Q: What does r²SCAN give for Bi1 Sb1 Tl2 in #122?
A: The volume is 39.3 A^3/atom.

Task: estimate the HSE06 result for Cu3VS3Se in R3m.
Answer: volume 20.9 A^3/atom

Q: What does SevenNet-0+D3(BJ) (machine-learned potential) give for ordered Mg0.2Cd0.4Zn0.4O in #160 (ε_biax = -2% in the (10-10) plane)?
A: The volume is 13.6 A^3/atom.

Task: estimate the optB88-vdW result for Si2GeSn in P3m1.
Answer: volume 24.7 A^3/atom

Task: estimate the PET-OMAD-S (machine-learned potential) result for Au1 Cu1 Rb2 Se2 in #12.
Answer: volume 33.4 A^3/atom

Task: estimate the HSE06 result for C1 O1 Zr2 in #123.
Answer: volume 12.3 A^3/atom

Task: estimate the r2SCAN+D3(BJ)-ATM result for gallium arsenide in #36.
Answer: volume 22.5 A^3/atom
Measurements on GaAs (F-43m) find a volume of 22.59 Å³/atom (diffraction).

Task: estimate the HSE03 result for CdMg3SeTe3 in Amm2.
Answer: volume 32.3 A^3/atom

Task: estimate the HSE06 result for Bi1 Br6 K1 Na2 in #146.
Answer: volume 34.7 A^3/atom

Task: estimate the PET-OMat-S (machine-learned potential) result for ordered Ba0.5Sr1.5MgAs2 in #8.
Answer: volume 30.4 A^3/atom

Task: estimate the AM05 result for Al2Si2O7 in C2/m.
Answer: volume 9.9 A^3/atom

Task: estimate the PET-MAD-S 1.6 (machine-learned potential) result for P1 S2 Sc3 in #12.
Answer: volume 18.1 A^3/atom

Q: What does B1WC give for In1 Li1 P1 in #164?
A: The volume is 20.4 A^3/atom.

Q: What does HSE06 give for thallium vanadium sulfide in #217?
A: The volume is 27.8 A^3/atom.
Experiment gives it a volume of 26.41 Å³/atom (diffraction).

Task: estimate the LDA result for As2 Bi4 Se3 in #164.
Answer: volume 26.6 A^3/atom

Task: estimate the PBEsol result for P1 V1 Zr1 in #139.
Answer: volume 15.0 A^3/atom
As measured, P1 V1 Zr1 (Pnma) has a volume of 15.39 Å³/atom (diffraction).